DFT results

Crystal & Space group & Case & experiment & Theory & Remark & Result \\
\hline
HfZr$_{3}$Nb & - & (010) thin film, about 14 Å thick (on the ordered crystal's own axes), with Ta for the outermost Zr & - & DFT (r2SCAN) & - & density of states N(E) averaged over approximately E$_{F}$ ± 0.2 eV 1.204 states/eV per atom \\
monoclinic Cs$_{2}$PbTe$_{2}$ & C2/c & I atom occupying a Te lattice site (I$_{\mathrm{Te}}$), 1 in 12 & - & DFT (r2SCAN) & - & total spin moment m$_{s}$ of the cell 1 Bohr magnetons; largest local spin magnetic moment μ$_{spin}$ 0.284 Bohr magnetons \\
(311)-oriented α-calcium difluoride surface & - & 8.2 Å film & CaF2 (Fm-3m): surface energy 0.45 J/m² (experimental) & r2SCAN+rVV10 & - & γ$_{surf}$ 1.29 J/m² \\
cubic MoCo$_{2}$Al & Fm$\bar{3}$m & neutral Co on the Mo site (Co$_{\mathrm{Mo}}$), 32-atom cell & - & PBEsol+DMFT & - & largest persistent d-electron local moment in the paramagnet 1.579 Bohr magnetons; largest instantaneous d-shell moment m$_{inst}$ 1.854 Bohr magnetons \\
orthorhombic Cs$_{3}$Ag$_{2}$Cl$_{3}$Br$_{2}$ & Fmmm & I atom occupying a Cl lattice site (I$_{\mathrm{Cl}}$) (next to 6 Cs), 1 in 9 & - & MACE-MPA-0+D3(BJ) (machine-learned potential) & - & substitution energy E$_{sub}$ 0.56 eV \\
Cu2GaFeS4 & C2 & - & - & hybrid DFT (HSE06) & - & net magnetic moment μ 0.62 Bohr magnetons per atom \\
(110)-oriented orthorhombic LiBi$_{3}$O$_{4}$At$_{2}$ surface & Amm2 & 5.9 Å film & - & hybrid DFT (HSE06) & - & calculated band gap 2.16 eV \\
LN-type zinc tin trioxide & - & - & band gap 3.4 eV & DFT (LDA) & - & calculated largest eigenvalue gap in the neighborhood of the Fermi level 1.353 eV; calculated E$_{gap}$ (HOMO-LUMO) 1.353 eV \\
KGaH2 & Cmcm & (001) surface, 9.0 Å film & - & hybrid DFT (HSE06) & - & calculated direct band gap 1.045 eV \\
TaSn4S6Se4 & P3m1 & P substituting for S (site 6 of 6), 1 in 18 & - & HSE06+D3(BJ) & - & density of states N(E) averaged over approximately E$_{F}$ ± 0.4 eV 0.217 states/eV per atom \\
triclinic cupric tungstate & P$\bar{1}$ & Sc atom occupying a W lattice site (Sc$_{\mathrm{W}}$), 1 in 4 & - & DFT (r2SCAN) & not the ground state & substitution energy E$_{sub}$ 1.61 eV \\
TaWCr2 & Fm-3m & (110) surface, 4.3 Å film & - & r2SCAN+rVV10 & - & γ$_{surf}$ 3.52 J/m² \\
monoclinic Bi$_{4}$Fe$_{8}$SO$_{17}$ & Pm & - & - & DFT (r2SCAN) & not the ground state & lattice parameter a 8.201 Å; cell parameter along the b axis 6.149 Å; c-axis lattice parameter 8.381 Å \\
triclinic BaZn$_{2}$B$_{2}$O$_{6}$ & P$\bar{1}$ & Ga atom occupying a Zn lattice site (Ga$_{\mathrm{Zn}}$), 1 in 6 & - & DFT (r2SCAN) & - & lattice parameter a 4.939 Å; cell parameter along the b axis 5.132 Å; c-axis lattice parameter 7.026 Å; doped-site bond distance d$_{avg}$, averaged over the 4 nearest neighbours 1.861 Å; change in average atomic volume 1.421 % \\
hexagonal TiIrGe & P$\bar{6}$2c & neutral Ge on the Ir site (Ge$_{\mathrm{Ir}}$) (10-fold site), 36-atom cell, from the pure elements & - & DFT (PBEsol) & - & defect formation energy 1.56 eV \\
KSnFI2 & P21/m & sheet, 2 layers & - & HSE06+D3 & - & average nearest-neighbor distance 2.655 Å; thickness d from the bottommost to the topmost atom 15.26 Å; average layer spacing d$_{avg}$ 8.783 Å \\
monoclinic CaScAuSe$_{3}$ & P2$_{1}$/m & In atom occupying a Ca lattice site (In$_{\mathrm{Ca}}$), 1 in 4 & - & DFT (r2SCAN) & - & substitution energy E$_{sub}$ 3.64 eV \\
(110)-oriented tetragonal ZnAl$_{3}$ surface & P4/mmm & 8.0 Å film & - & DFT (r2SCAN) & - & average nearest-neighbor distance 2.764 Å; geometric slab thickness excluding atomic radii 6.084 Å; closest atom–atom distance 2.744 Å \\
zinc orthosilicate-II & - & C atom occupying a Zn lattice site (C$_{\mathrm{Zn}}$), 1 in 8 & - & hybrid DFT (HSE06) & - & c-axis lattice parameter 6.155 Å; doped-site bond distance d$_{avg}$, averaged over the 4 nearest neighbours 2.000 Å; change in average atomic volume -0.026 % \\
orthorhombic HgZn$_{2}$S$_{2}$Te & Imm2 & - & - & Stillinger-Weber (force field) & - & Hill shear modulus 27.20 GPa; E$_{VRH}$ 73.14 GPa; Poisson's ratio (Voigt–Reuss–Hill average) 0.345; longitudinal wave speed c$_{L}$ in a polycrystal 4.374 km/s; speed of sound (shear waves, polycrystal) 2.130 km/s; θ$_{D}$ from elastic constants 246.5 K \\
gamma-InSe & R3m & Mg substituting for Se (site 2 of 2), 1 in 14 & undoped InSe (layered bulk crystal, polytype not specified, R3m): band gap 1.35 eV (optical transmission) & r2SCAN+rVV10 & - & calculated largest eigenvalue gap in the neighborhood of the Fermi level 0.414 eV; calculated E$_{gap}$ (HOMO-LUMO) 0.000 eV \\
tetragonal lithium yttrium tetrafluoride & I4$_{1}$/a & Sc atom occupying an Y lattice site (Sc$_{\mathrm{Y}}$), 1 in 4 & undoped LiYF4 (scheelite, I41/a): band gap 10.0 eV & AM05 & - & calculated largest eigenvalue gap in the neighborhood of the Fermi level 6.352 eV; calculated E$_{gap}$ (HOMO-LUMO) 6.352 eV \\
cubic lutetium orthoaluminate & Pm$\bar{3}$m & - & - & AM05 & - & electron effective mass 0.44 m_0 \\
HfZrN2 & P321 & - & - & PET-OMat-S (machine-learned potential) & - & bulk modulus K 216 GPa \\
rhombohedral ordered CdS$_{0.25}$Te$_{0.75}$ & R3m & - & - & M05-2X & - & calculated largest eigenvalue gap in the neighborhood of the Fermi level 3.270 eV; calculated E$_{gap}$ (HOMO-LUMO) 3.270 eV \\
monoclinic Sn$_{8}$Si$_{7}$C & Cm & neutral native Sn interstitial (Sn$_{\mathrm{i}}$), 48-atom cell & - & hybrid DFT (HSE06) & - & calculated E$_{gap}$ (HOMO-LUMO) 0.000 eV \\
triclinic Sr$_{2}$Ga$_{6}$Al$_{7}$Si & P1 & far pair & - & MS-B86bl & - & density of states N(E) averaged over approximately E$_{F}$ ± 0.4 eV 0.278 states/eV per atom \\
triclinic InAl$_{3}$B$_{2}$P$_{6}$ & P1 & Ge atom occupying an In lattice site (Ge$_{\mathrm{In}}$), 1 in 4 & - & DFT (r2SCAN) & - & substitution energy E$_{sub}$ 0.75 eV \\
tetragonal LaRh$_{2}$P$_{2}$ & I4/mmm & - & - & PET-OMAD-S (machine-learned potential) & - & elastic stiffness constant C$_{44}$ 63.36 GPa; Poisson's ratio (Voigt–Reuss–Hill average) 0.336; longitudinal wave speed c$_{L}$ in a polycrystal 5.278 km/s; speed of sound (shear waves, polycrystal) 2.623 km/s; θ$_{D}$ from elastic constants 343.5 K \\
hexagonal LaV$_{6}$Sn$_{6}$ & P6/mmm & - & - & DFT (PBEsol) & - & E$_{form}$ -0.25 eV atom⁻¹ \\
Co2In3 & P-3m1 & neutral Co vacancy, 30-atom cell & - & DFT (r2SCAN) & - & average nearest-neighbor outward relaxation at the defect site -0.017 Å \\
rhombohedral In$_{3}$GaAs$_{3}$Sb & R3m & Ge atom occupying a Ga lattice site (Ge$_{\mathrm{Ga}}$), 1 in 4 & - & mBEEF & doubtful: it includes the strain energy of another functional's geometry & substitution energy E$_{sub}$ 1.01 eV \\